| Compound | Symmetry | System | Method | Remark | Result | measured |
|---|---|---|---|---|---|---|
| Pt$_2$Ag$_5$Au$_5$ | Pmmm, orthorhombic | +2% uniaxial strain along [010], other dimensions held | MACE-MPA-0 (machine-learned potential) | - | strain energy per atom 3.059 meV per atom; uniaxial stress (+ tensile, − compressive) 2.738 GPa | - |
| In8P3Sb5 | P3m1 | - | PET-OMAD-S (machine-learned potential) | - | bulk modulus 47 GPa | - |
| Hf$_2$Al | I4/mmm, tetragonal | - | hybrid DFT (HSE06) | - | volume 20.3 Å3/atom | - |
| V$_2$PdAu | P4/mmm, tetragonal | on the lattice of V2PdCu | PET-OMat-S (machine-learned potential) | - | bulk modulus 308 GPa | - |
| 21R-carborundum | R3m, rhombohedral | at 2 GPa | DFT-PBEsol | - | volume 10.3 Å3/atom | SiC (P3m1) at ambient pressure: volume = 10.33 Å³/atom (diffraction) |
| VCo3 | P63/mmc | +1.5% biaxial strain in the (0001) plane | hybrid DFT (HSE06) | - | density of states within about 0.4 eV of the Fermi energy 0.348 states/eV per atom | - |
| CsYO$_2$ | P6$_3$/mmc, hexagonal | at 10 GPa | r2SCANh | - | theoretical smallest valence-to-conduction band gap at the same k-point 4.447 eV | - |
| Cr$_3$Pt$_7$ | C2/m, monoclinic | - | SevenNet-0 (machine-learned potential) | - | volume 14.7 Å3/atom | - |
| molybdic anhydride (MoO$_3$) | P6/mmm, hexagonal | - | r2SCAN+rVV10 | - | theoretical VBM–CBM gap 0.00 eV | MoO3 (Pnma): band gap = 2.9 eV |
| CuGe2As3 | Cc | at 2 GPa | SOGGA | - | volume 21.0 Å3/atom | - |
| GaAl$_3$P$_4$ | Amm2, orthorhombic | - | DFT-PBEsol | - | theoretical smallest valence-to-conduction band gap at the same k-point 1.464 eV | - |
| TaNbPd$_3$ | P4mm, tetragonal | - | PET-OMat-S (machine-learned potential) | - | ΔE$_f$ -0.38 eV atom⁻¹ | - |
| Ti$_2$Pt$_3$Ni$_3$ | Pmmm, orthorhombic | +0.5% uniaxial strain along [010] | EAM (force field) | - | volume 13.7 Å3/atom | - |
| Ni$_3$As$_2$Te$_2$ | C2/m, monoclinic | - | DFT-PBEsol | - | volume 17.1 Å3/atom | - |
| MnPtSe$_4$ | C2/m, monoclinic | - | PBEsol+SOC | - | net magnetization 0.48 μB per atom | - |
| Fe$_2$CoGe | P4/mmm, tetragonal | - | optPBE-vdW | without LO-TO splitting | highest phonon wavenumber at q = 0 (without LO–TO splitting) 274 cm⁻¹ | - |
| RnF$_3$ | P2$_1$/c, monoclinic | - | r2SCAN+D3(BJ) | - | electron band mass 1.42 m₀ | - |
| Cd$_4$Hf$_3$SnO$_{12}$ | P$\bar{1}$, triclinic | +3% uniaxial strain along [001] | DFT (r2SCAN) | - | longest O–neighbour distance in the first coordination sphere 2.391 Å; ⟨ε$_⊥$⟩ -0.751 % | - |
| Tl$_3$WO$_3$F$_3$ | R3, rhombohedral | - | DFT-PBEsol | - | volume 18.3 Å3/atom | - |
| Sn$_4$C$_3$O | Cmmm, orthorhombic | - | DFT-PBEsol | - | ΔE$_f$ 0.63 eV atom⁻¹ | - |
| C$_3$H$_9$ClSi | P2$_1$/m, monoclinic | at 8 GPa | r2SCAN+D3(BJ)-ATM | - | electron band mass 1.11 m₀ | - |
| LiCoCl3 | Cmc21 | spins ferromagnetic | r2SCAN+rVV10 | - | net magnetization 0.60 μB per atom | - |
| SrSnP$_2$O$_8$ | C2/m, monoclinic | - | DFT-PBEsol | - | theoretical VBM–CBM gap 3.71 eV | SrSnP2O8 (phase not stated): optical gap = 3.76 eV (UV absorption edge, UV-Vis absorption) |
| Ta$_2$GaC | R$\bar{3}$m, rhombohedral | - | hybrid DFT (HSE06) | without LO-TO splitting | highest phonon wavenumber at q = 0 (without LO–TO splitting) 708 cm⁻¹ | - |
| BaMnAs | P4/nmm | - | rev-vdW-DF2+SOC | - | net magnetization 0.61 μB per atom | - |
| Cr3Au5 | Cmmm | at 6 GPa | hybrid DFT (HSE06) | not the ground state | net magnetization 1.70 μB per atom | - |
| ferroelectric lithium metatantalate | - | - | AM05 | - | volume 10.6 Å3/atom | volume = 10.56 Å³/atom (diffraction) |
| osmium tetraoxide (OsO$_4$) | I$\bar{4}$2m, tetragonal | at 4 GPa | rSCAN | - | electron band mass 1.68 m₀ | - |
| Ga4AsTe3 | Cmmm | - | hybrid DFT (HSE06) | - | theoretical VBM–CBM gap 0.00 eV | - |
| GaAlAs$_2$ | P$\bar{4}$m2, tetragonal | +1.8% shear strain between [100] and [001] | AM05 | - | theoretical VBM–CBM gap 1.02 eV | - |
| Sc$_2$Co$_3$In | P6$_3$/mmc, hexagonal | - | DFT (LDA) | - | density of states within about 0.4 eV of the Fermi energy 1.238 states/eV per atom; spin polarization around the Fermi energy -39.87 %; maximum site-projected spin moment 0.934 μ_B | - |
| MgV$_5$O$_{12}$ | C2, monoclinic | - | hybrid DFT (HSE06) | - | maximum site-projected spin moment 2.167 μ_B | - |